DFT results

At the r²SCAN level, rock-salt ZrN shows an average DOS within approximately ±0.2 eV of the Fermi level of 0.323 states/eV per atom, an average electron speed at the Fermi level of 10.47 10⁵ m/s, a directionally averaged bare plasma frequency of 8.907 eV and a ρ0λ averaged over transport directions of 6.690 10⁻¹⁶ Ω m². Experiment gives ZrN (Fm-3m) a plasma energy of 7.66 eV (film, 295 K, Drude-Lorentz fit to published optical spectra).

According to WC, Cd5Cu [P4/mmm, No. 123] has an average DOS within approximately ±0.2 eV of the Fermi level of 0.379 states/eV per atom.